Calculated properties

Li1 O4 Rb1 W1 [P31c, No. 159]
functional: PBEsol
volume per atom: 18.2 Å^3/atom

AlSCl [R3m], +1.6% uniaxial strain along [11-20], other dimensions held
functional: HSE06+D3
theoretical band gap E<sub>g</sub>: 4.76 eV

Ag2 S4 Sn1 Sr1 [I222, No. 23], -0.8% axial strain in the [010] direction
functional: PET-OMAD-S+D3(BJ) (machine-learned potential)
energy difference ΔE with respect to the unstrained lattice: 0.162 meV atom⁻¹
σ (uniaxial, tension positive): -0.301 GPa

Ag2 Y1 Zn1 [C2/c, No. 15]
functional: PBEsol
average DOS within approximately ±0.2 eV of the Fermi level: 0.462 states/eV per atom

In1 Sn1 Te2 [P4/mmm, No. 123]
functional: PBEsol
ΔE<sub>f</sub>: -0.28 eV atom⁻¹

In3 Mg1 [Pm-3m, No. 221]
functional: PBEsol
remark: without LO-TO splitting
highest phonon wavenumber at q = 0 (without LO–TO splitting): 165 cm-1

Mg2 O3 V1 [Immm, No. 71], +1% axial strain in the [010] direction
functional: HSE06
highest spin magnetic moment among all atomic sites: 2.586 Bohr magnetons
energy difference ΔE with respect to the unstrained lattice: 0.849 meV atom⁻¹
σ (uniaxial, tension positive): 3.020 GPa

Ga2 S2 Te1 [R-3m, No. 166], biaxial ε<sub>∥</sub> = -2%, (0001) plane
functional: rev-vdW-DF2
volume per atom: 21.2 Å^3/atom

C<sub>14</sub>H<sub>14</sub>N<sub>4</sub>O<sub>4</sub> [P-1, No. 2], at a pressure of 4 GPa
functional: PET-MAD-S 1.6+D3(BJ) (machine-learned potential)
remark: without LO-TO splitting
highest phonon wavenumber at q = 0 (without LO–TO splitting): 3261 cm-1

Zr3S2Se2Te2 [P3m1], P3m1 order with 21% unlike pairs
functional: r2SCAN+D3(BJ)
remark: doubtful: a label or description may not fit the structure that was computed
configurational energy relative to the ordered P3m1 structure containing 16% unlike pairs: -47.15 meV atom⁻¹

SnSbO4 [I-4m2]
functional: MACE-MPA-0 (machine-learned potential)
remark: without LO-TO splitting
highest phonon wavenumber at q = 0 (without LO–TO splitting): 538 cm-1

Ga2 Pd1 Sc2 [P4/mbm, No. 127]
functional: HISS
average DOS within approximately ±0.2 eV of the Fermi level: 0.459 states/eV per atom
Hill-averaged shear modulus G<sub>H</sub>: 56.68 GPa
Hill-averaged Young's modulus: 143.9 GPa
second-order elastic constant C<sub>11</sub>: 159.8 GPa
second-order elastic constant C<sub>12</sub>: 113.3 GPa
second-order elastic constant C<sub>13</sub>: 60.77 GPa

Hf2 S5 Se3 Zr2 [Pm, No. 6], [100]–[010] shear strain: +4.5%
functional: r2SCANh
theoretical direct band gap: 1.315 eV

Ir1 Mn1 [P4/mmm, No. 123], biaxial ε<sub>∥</sub> = +0.5%, (001) plane
functional: PBEsol+SOC
theoretical band gap E<sub>g</sub>: 0.00 eV

Hf1 Mo2 V8 W1 [P3m1, No. 156], at a pressure of 10 GPa
functional: LDA
average DOS within approximately ±0.4 eV of the Fermi level: 0.800 states/eV per atom

Al7 Co2 Mn2 [C2/m, No. 12], biaxial ε<sub>∥</sub> = -2%, (001) plane
functional: MACE-MPA-0 (machine-learned potential)
volume per atom: 13.1 Å^3/atom

Lu3 Si2 Zn4 [P-62m, No. 189]
functional: r2SCAN
average DOS within approximately ±0.2 eV of the Fermi level: 0.333 states/eV per atom
Hill-averaged shear modulus G<sub>H</sub>: 70.80 GPa
Hill-averaged Young's modulus: 170.4 GPa
second-order elastic constant C<sub>11</sub>: 170.8 GPa
second-order elastic constant C<sub>12</sub>: 48.42 GPa
second-order elastic constant C<sub>13</sub>: 61.81 GPa

Hf4N3 [C2/m], -3% biaxial strain in the (001) plane, other dimensions held
functional: PBEsol
average DOS within approximately ±0.2 eV of the Fermi level: 0.315 states/eV per atom
energy difference ΔE with respect to the unstrained lattice: 42.67 meV atom⁻¹
mean biaxial stress (tension positive): -18.89 GPa

Fe2 Ge1 Ni3 [P-3m1, No. 164]
functional: LDA
remark: doubtful: the cells may differ in a second way, such as a distortion that only some of them made, so their differences needn't come from the stated change
magnetic moment per atom: 0.86 μB/atom

scheelite-type NaO<sub>4</sub>I [I4<sub>1</sub>/a, No. 88], biaxial ε<sub>∥</sub> = +1%, (001) plane
functional: PBEsol
energy difference ΔE with respect to the unstrained lattice: 0.286 meV atom⁻¹
mean biaxial stress (tension positive): 0.573 GPa

TaAs [I41md], +1% uniaxial strain along [100]
functional: optPBE-vdW
volume per atom: 17.9 Å^3/atom

Ba1 F1 Ga1 Ge1 [P4/nmm, No. 129]
functional: r2SCAN
ΔE<sub>f</sub>: -1.86 eV atom⁻¹

Fe3 Mn1 N4 [Pc, No. 7]
functional: LDA
remark: doubtful: it includes the strain energy of another functional's geometry
E − E(I-42m ordering): -2.252 meV atom⁻¹

Bi2 Ge1 Te4 [I-4m2, No. 119]
functional: r2SCAN
volume per atom: 33.6 Å^3/atom
observed: Bi2 Ge1 Te4 (R-3m): volume = 29.61 Å³/atom (diffraction)